First-principles data

compound  symmetry  case  theory  remark  volume per atom [Å³/atom]  measured
CaSrTi2O6  P4/mmm, #123  12 GPa  PET-OMAD-S (machine-learned potential)  -  10.9  -
RbTlBi2O4  C2, #5  uniaxial strain ∥ [100]: +1%  MACE-MPA-0 (machine-learned potential)  -  23.7  -
Pb2HfTiO6  P4/mmm  at 20 GPa  PBEsol  -  11.9  -
Zn5S3SeTe  Imm2  -1.5% biaxial strain in the (001) plane  Stillinger-Weber (force field)  -  22.0  -
face-centered cubic Pd  -  -  PBE  -  15.5  volume 14.75 Å³/atom (diffraction)
Ba2SrTi3O9  P4/mmm, #123  -  r2SCAN  -  12.5  -
NaVTiO4  Pnma  -  PBE+U  -  11.6  -
W2MoO9  P-3m1, #164  uniaxial strain ∥ [0001]: +3%  r2SCAN  -  13.9  -
wurtzite Si0.5Ge0.5  P6_3mc, #186  (10-10) biaxial strain, ε = +2.4%  GFN1-xTB (tight binding)  -  23.9  -
Pb2ScNbO6  P4/mmm, #123  -  PBE  -  13.7  -
PtPdGe2  P2_1/m, #11  -  PBEsol  -  16.0  -
ordered Cd0.8Zn0.2O  I4/m, #87  -  revPBE  -  13.3  -
Hf4Sn2SiGeO16  P-4m2, #115  uniaxial strain ∥ [100]: -3%  r2SCAN  doubtful: the cells may differ in a second way, such as a distortion that only some of them made, so their differences needn't come from the stated change  12.0  -
Ge2ScInS5  P3m1, #156  -  r2SCAN+rVV10  -  22.0  -
CoAg  P-6m2  no spin  SCAN  -  13.6  -
ordered Ga0.5Al0.5P  P3m1, #156  1 GPa  GFN1-xTB (tight binding)  -  21.6  -
Cu2NiSn  Pm, #6  uniaxial strain ∥ [100]: -0.5%  MACE-MPA-0 (machine-learned potential)  -  13.8  unstrained Cu2NiSn (Fm-3m): volume 13.26 Å³/atom (diffraction)
CoPd  R-3m, #166  -  PBEsol  -  12.8  -
AgInTe2  R-3m, #166  -  PET-MAD-S 1.6 (machine-learned potential)  -  27.3  AgInTe2 (I-42d): volume 33.02 Å³/atom (diffraction)
AlGa3P4  P-43m  -  PET-OMAD-S (machine-learned potential)  -  20.2  -
ordered PtGe0.25Si0.75  Cmc2_1, #36  (001) biaxial strain, ε = -0.5%  r2SCAN  -  15.4  -
Ge2As2O5  P-3m1  -  LDA  -  12.6  -
KTaO3  Pnma, #62  -  MACE-MPA-0 (machine-learned potential)  doubtful  15.7  KTaO3 (Pm-3m): volume 12.69 Å³/atom (298 K, diffraction)
In2Al3NP4  R3m, #160  -  PET-MAD-S 1.6 (machine-learned potential)  -  20.3  -
ordered InP0.5As0.5  P3m1, #156  -  PBEsol+D3(BJ)  -  26.3  -
trigonal Se  P3221  -1% biaxial strain in the (11-20) plane  PBE+D3(BJ)  -  24.2  unstrained Se (P3221): volume 27.10 Å³/atom (diffraction)
Cd3SeTe2  P-3m1, #164  4.5 GPa  PBE  -  25.3  -
CsBaI3  Pnma, #62  uniaxial strain ∥ [001]: -0.75%  MACE-MPA-0+D3(BJ) (machine-learned potential)  -  48.1  -
Ti6GaPb  Pm-3, #200  -  PBE  -  17.5  -
SnGe3S2Se2  Pm, #6  uniaxial strain ∥ [010]: -1.2%  rev-vdW-DF2  -  23.1  -
CuPt-ordered GaAlAs2  R3m  -0.75% uniaxial strain along [0001]  r2SCAN  -  22.7  -
In5GaAs6  P3m1, #156  -  LDA  -  26.8  -